DFT results

Crystal & Symmetry & Case & measured & Theory & Cell volume per atom [Å³ per atom] \\
\hline
MoN$_2$ & P$\bar{6}$m2, No. 187 & - & - & vdW-DF-cx & 9.4 \\
Fe$_4$CoGa & P4/mmm, No. 123 & - & - & r²SCAN & 11.9 \\
PdNi$_2$InSb & P3m1, No. 156 & under 10 GPa & - & HSE12 & 15.2 \\
dhcp Pd & P63/mmc & - & Pd (Fm-3m): volume = 14.71 Å³/atom (diffraction) & MACE-MPA-0 (machine-learned potential) & 15.6 \\
Zr2GaN & R-3m & - & - & OFR2 & 15.8 \\
GaSCl & R3m, No. 160 & - & - & rev-vdW-DF2 & 23.4 \\
Zn$_3$S$_2$Te & P3m1, No. 156 & (0001) in-plane biaxial strain of -1% & - & PET-MAD-S 1.6 (machine-learned potential) & 22.1 \\
GeSi$_2$C$_3$ & Cm, No. 8 & - & - & GFN1-xTB (tight binding) & 12.0 \\
Ba2PbF6 & Immm & - & - & PBEsol & 18.5 \\
LaAu$_5$Zn & I$\bar{4}$m2, No. 119 & - & - & LDA & 18.7 \\
GeSi$_3$C$_4$ & P$\bar{4}$m2, No. 115 & +1.5% [001] uniaxial strain & - & PBEsol & 10.8 \\
SrZnPdGe$_2$ & I$\bar{4}$m2, No. 119 & - & - & PET-MAD-S 1.6 (machine-learned potential) & 19.7 \\
Pd$_2$AgSb & Fm$\bar{3}$m, No. 225 & - & - & MACE-MPA-0 (machine-learned potential) & 17.6 \\
CdSiN$_2$ & I$\bar{4}$2d, No. 122 & - & - & PBEsol & 11.7 \\
Zn4SSe2Te & R3m & - & - & PBEsol & 18.7 \\
Mg3Rh2PdIn3 & P-62m & - & - & MS2 & 17.5 \\
AlB2-type MgB$_2$ & - & - & volume = 9.68 Å³/atom (diffraction) & r2SCAN+D3(BJ) & 9.4 \\
solid hydrogen peroxide (HO) & P4$_1$2$_1$2, No. 92 & - & volume = 8.24 Å³/atom (diffraction) & PET-OMat-S+D3(BJ) (machine-learned potential) & 7.8 \\
InAl$_7$N$_5$AsP$_2$ & Pm, No. 6 & +2% [010] uniaxial strain & - & HSE06 & 14.6 \\
BaMg$_3$SnN$_4$ & Cm, No. 8 & - & - & PBEsol & 14.6 \\
tetragonal PbTiO$_3$ & - & (100) in-plane biaxial strain of +2% & unstrained PbTiO3 (P4mm): volume = 12.66 Å³/atom (90 K, diffraction) & PET-OMAD-S+D3(BJ) (machine-learned potential) & 12.4 \\
ScHfIrAg & F$\bar{4}$3m, No. 216 & - & - & r²SCAN & 18.2 \\
1T-HfS$_2$ & P$\bar{3}$m1, No. 164 & - & - & PET-MAD-S 1.6+D3(BJ) (machine-learned potential) & 22.4 \\
Mg$_2$WO$_5$ & Cmcm, No. 63 & - & - & r²SCAN & 12.0 \\